LiAg7(P2O7)4 (C2)
functional: r2SCAN
mean atomic volume: 12 Å³ per atom

BaLa2Se4 (I-42d)
functional: HSE06
calculated E_g: 2.6 eV

perovskite LaYO3 (121)
functional: r2SCAN+rVV10
γ_surf: 1.3 J/m^2

orthorhombic ZnTa2O6
functional: HSE06
mean atomic volume: 11 Å³ per atom
measured: volume 11.32 Å³/atom (diffraction)

Ba8Pt8Te8SO47 (P1), (001) surface
functional: r2SCAN
γ_surf: 0.8 J/m^2

Rh16W7O44(ClO4) (Fmmm), (001) surface plane
functional: r2SCAN
γ_surf: 1.2 J/m^2

V3Ga2C (P4_132), interstitial helium
functional: r2SCAN
binding energy of an extra helium atom to the host lattice: -4.61 eV
relaxation volume of one He interstitial: 8.2 Å3
M_tot(host cell + one He atom) − M_tot(host cell): 0.00 Bohr magnetons

CuMg3O4 (Pm-3m)
functional: HSE06
magnetization M: 0.0 μ_B/atom

NaAg7Mg16Al8Te32 (I-42m)
functional: HSEsol
calculated E_g: 2.6 eV

Hf2ZrN4 (Pnma)
functional: r2SCAN
mean atomic volume: 12 Å³ per atom

ordered InTe0.5Se0.5 (P-6m2), missing indium atom
functional: the study of a defect in HSE06 (in r2SCAN+rVV10's lattice)
defect acceptor ionization energy E_A − E_V calculated with HSE06: 0.24 eV
deepest defect transition level measured from the nearer of the VBM and CBM (HSE06): 0.24 eV

La3Mg3Ru2 (P4/mmm), (001) surface
functional: r2SCAN
remark: on the La side of (001), O next to La, H to La and Ru
r2SCAN H2O* dissociation barrier: 0.34 eV
transition-state (TS) energy for H2O splitting at the r2SCAN level: -0.399 eV
E_FS(H2O dissociation, adjacent fragments, r²SCAN): -2.38 eV

InAsTe3 (P2_1/c)
functional: HSE06
calculated lowest direct bandgap: 1.33 eV
calculated energy gap including spin-orbit interaction: 1.12 eV

ScP3O9 (P-1)
functional: r2SCAN
shear elastic modulus: 27 GPa
Young's modulus: 57 GPa

WS2 (P6_3/mmc)
functional: HSE06+D3
magnetization M: 0.0 μ_B/atom

NaCuS2 (Pnnm)
functional: r2SCAN
clamped-ion permittivity ε_∞ computed with the r2SCAN functional: 9.24

Ti3SiC2 (P6_3/mmc), face: (0 0 1)
functional: r2SCAN
γ_(001) for the most stable termination: 2.66 J/m^2
work function of the most stable (001) termination: 5.05 eV

3R-MoSe2, interstitial nitrogen
functional: the study of a defect (r2SCAN+rVV10, against HSE06's band edges)
ΔH_f of the defect at E_F = E_VBM + E_g/2 in its most favorable growth limit: 3.33 eV
interstitial formation energy at mid-gap (elemental reference): 2.30 eV

Hf3BN2 (Immm)
functional: PBEsol
mean atomic volume: 12 Å³ per atom

Sc2InTe4 (Cmcm)
functional: r2SCAN+rVV10
mean atomic volume: 29 Å³ per atom

Zr2ZnN (P6_3/mmc)
functional: r2SCAN
formation enthalpy: -1.1 eV per atom

FeCo4 (310) (I4/m)
functional: RPBE
adsorption energy of intact N2 (RPBE): -0.14 eV

Zr3Tc2In (P-3m1)
functional: r2SCAN+rVV10
shear elastic modulus: 61 GPa
Young's modulus: 162 GPa

Mg5ZrPd6 (Immm)
functional: r2SCAN
mean atomic volume: 16 Å³ per atom

Fe5RhGa6 (Cmmm)
functional: r2SCAN
density: 8.43 g/cm^3
energy above the lowest-energy combination of other phases: 73 meV atom⁻¹
cohesive energy: 3.98 eV per atom
DOS at the Fermi level: 0.33 per eV per atom

Hf2Ir (010) (Pnma)
functional: r2SCAN
vacuum work function: 4.1 eV

matlockite-type BaIF (P4/nmm)
functional: r2SCAN+rVV10
formation enthalpy: -3.2 eV per atom

Gd3Sn (Pm-3m)
functional: r2SCAN
largest atomic magnetic moment: 7.64 Bohr magnetons
saturation magnetisation μ_0M_s: 2.39 T
abs(P(E_F)): 46 %
min(E_non-FM) − E_FM: 51 meV per magnetic atom

HfZr4O (21-1) (C2/c)
functional: r2SCAN
γ_surf: 2.0 J/m^2

BiNi2Te2 (P6_3/mmc)
functional: r2SCAN+rVV10
formation enthalpy: -0.2 eV per atom

Nd5NiS4 (C2/m)
functional: r2SCAN
remark: 4f moments left out
magnetization M: 0.0 μ_B/atom

Sr2CuGeSi2 (Fmmm)
functional: r2SCAN
formation enthalpy: -0.6 eV per atom